Within PET-OMat-S (machine-learned potential), MnFe2 (C2/m, no. 12) is found to have an incompressibility of 145 GPa.
Within LAK, Cd2Hg3S5 (R3m) is found to have a calculated energy gap of 0.6 eV.
PtCo6Rh (P4/mmm, no. 123) was studied in DFT (PBEsol), where its cell volume per atom equals 12 Å3/atom.
Within DFT (r2SCAN), Au2PtTi3 (P4/mmm, no. 123) is found to have a formation energy of -0.5 eV atom⁻¹.
Within DFT (PBEsol), Mo6BaKS6 (P-6, no. 174) is found to have a DOS near EF (about ±0.4 eV) of 0.408 states/eV per atom.
TiFe4In (F-43m) was studied in PBEsol+DMFT, where its largest long-lived d-shell local moment in the paramagnetic state equals 1.290 μB, its maximum instantaneous local moment of a d shell equals 2.147 μB and its QP mass enhancement equals 3.028.
Within PET-OMat-S (machine-learned potential), La2V2Si3 (C2/m) is found to have a Hill shear modulus of 20.95 GPa, a Young's modulus (Voigt–Reuss–Hill average) of 56.62 GPa, a Voigt-Reuss-Hill Poisson ratio ν_VRH of 0.351, a vL (polycrystal) of 4.351 km/s, a transverse sound velocity vt of the polycrystalline aggregate of 2.082 km/s and a Debye temperature from elastic constants of 245.9 K.
MoNb2O8 (Cmm2, no. 35) was studied in DFT (PBEsol), where its cell volume per atom equals 14 Å3/atom.
Within DFT (r2SCAN), In3MgBa (I-4m2, no. 119) (under 3 GPa pressure) is found to have a unit-cell edge length a of 4.726 Å, a cell length c of 12.37 Å, a crystallographic density Dx of 6.085 g/cm^3, a nearest-neighbor distance averaged over all atoms of 3.010 Å, a minimum distance from In to its nearest neighbors of 2.810 Å and a maximum first-shell bond length around indium of 2.903 Å.
magnesium aluminum oxide spinel ([111] axis strained uniaxially by -1.5%) was studied in r²SCAN-L, where its reflectance at 589 nm equals 6.946 %, its optical constant n at 589 nm equals 1.716, its k at 589 nm equals 0.000, its optical constant n at 193 nm equals 1.967 and its k at 193 nm equals 0.150. As measured, unstrained MgAl2O4 (cubic spinel, Fd-3m) has a refractive index of 1.72 (ceramic).
NaKCsSb (P-3m1, no. 164) was studied in DFT (PBEsol), where its frequency of the lowest Γ-point optical mode (negative values denote imaginary frequencies) equals 38.67 1/cm.
V8O15 (P-1) (+1.5% uniaxial strain along [010]) was studied in DFT (r2SCAN), where its unit-cell edge length a equals 5.403 Å, its b-axis length equals 7.096 Å, its cell length c equals 13.09 Å, its crystallographic density Dx equals 4.690 g/cm^3, its nearest-neighbor distance averaged over all atoms equals 1.857 Å and its minimum distance from V to its nearest neighbors equals 1.729 Å. As measured, V8O15 (P-1) has a = 5.42 Å (four-circle X-ray diffraction, on the paper's own axes).
Within HSE06+D3(BJ), VSeS (Pm) (no spin) is found to have a calculated energy gap of 0.0 eV.
TiRh4Zn2Ge (P4/mmm) (-2% biaxial strain in the (001) plane) was studied in DFT (r2SCAN), where its unit-cell edge length a equals 4.125 Å, its cell length c equals 6.337 Å, its crystallographic density Dx equals 10.21 g/cm^3, its nearest-neighbor distance averaged over all atoms equals 2.587 Å, its minimum distance from Ti to its nearest neighbors equals 2.630 Å and its maximum first-shell bond length around titanium equals 2.630 Å.
V2O5 (vanadium(V) oxide) (P-1, no. 2) was studied in HSE06+D3, where its unit-cell edge length a equals 4.943 Å, its b-axis length equals 4.928 Å, its cell length c equals 5.077 Å, its crystallographic density Dx equals 3.122 g/cm^3 and its nearest-neighbor distance averaged over all atoms equals 1.680 Å. Experiment gives V2O5 (Pmmn) a density of 3.35 g/cm³ (298 K).
Zr4Pt2NiPd (Pm) (-0.8% biaxial strain in the (001) plane) was studied in DFT (PBEsol), where its DOS near EF (about ±0.2 eV) equals 0.771 states/eV per atom, its strain energy equals 1.162 meV atom⁻¹ and its average in-plane normal stress (+ tensile, − compressive) equals -1.187 GPa.
Within hybrid DFT (HSE06), Sn2CuAuPd4 (Pmmm, no. 47) ((001) biaxial strain, ε = -3%) is found to have a cell volume per atom of 16 Å3/atom.
Within r²SCAN+rVV10, WS3 (tungsten trisulphide) (P-42_1m, no. 113) is found to have a DOS near EF (about ±0.4 eV) of 0.548 states/eV per atom.
Within PET-OMat-S (machine-learned potential), Al3BAs3Sb (Amm2, no. 38) ([001] axis strained uniaxially by -1%) is found to have a cell volume per atom of 22 Å3/atom.
Pt3MoSi2 (P4/mmm, no. 123) was studied in SevenNet-l3i5 (machine-learned potential), where its cell volume per atom equals 15 Å3/atom.
Within r²SCAN+D3(BJ), C6N6S3 (P2_1, no. 4) (under 2 GPa pressure) is found to have an effective mass of electrons of 1.19 m_e.
Within DFT (PBEsol), LaZr7Si8 (Cm) is found to have a DOS near EF (about ±0.4 eV) of 0.385 states/eV per atom.
NiK3O2 (P4_2/mnm, no. 136) (under biaxial strain of -3% in the (110) plane, other dimensions fixed) was studied in DFT (r2SCAN), where its total magnetic moment per atom equals 0.2 μ_B/atom.
Within rev-vdW-DF2, LuHBrI (P3m1, no. 156) is found to have a relative energy vs. the P-3m1 ordering with 10% heteroatomic pairs of 0.125 meV atom⁻¹.
Within PET-OMat-S (machine-learned potential), Pb2CdZnSe4 (Pm) is found to have a cell volume per atom of 33 Å3/atom.
Ge3Si3C2 (Pmm2, no. 25) was studied in WC, where its DOS near EF (about ±0.2 eV) equals 0.048 states/eV per atom.
Ba3V2O8 (barium orthovanadate) (R-3m, no. 166) ((0001) biaxial strain, ε = +1%) was studied in SCAN+rVV10, where its calculated energy gap equals 4.2 eV. As measured, unstrained Ba3V2O8 (rhombohedral, R-3m) has an optical gap of 4.0 eV (fundamental absorption boundary, optical absorption).
Within DFT (r2SCAN), Li2Ge2Te3 (C2/m, no. 12) is found to have a calculated energy gap of 0.8 eV.
Within EV93, C4H5N3O2 (P1) (at 2 GPa) (remark: doubtful) is found to have an effective mass of electrons of 3.69 m_e.
Within r²SCAN+rVV10, Zn2PbCaO2S2 (P3m1, no. 156) (remark: doubtful) is found to have a reciprocal of the direction-averaged inverse hole effective mass of 0.663 m_e.
Within DFT (r2SCAN), AlIn4Sb4As (R3m, no. 160) is found to have a crystallographic density Dx of 5.325 g/cm^3, a nearest-neighbor distance averaged over all atoms of 2.730 Å, a unit-cell edge length a of 4.522 Å, a cell length c of 55.38 Å and a mean distance between the antimony site and the 4 closest atoms of 2.786 Å.
Within DFT (PBEsol), In2SSe2 (Cc, no. 9) is found to have a frequency of the lowest Γ-point optical mode (negative values denote imaginary frequencies) of 35.01 1/cm.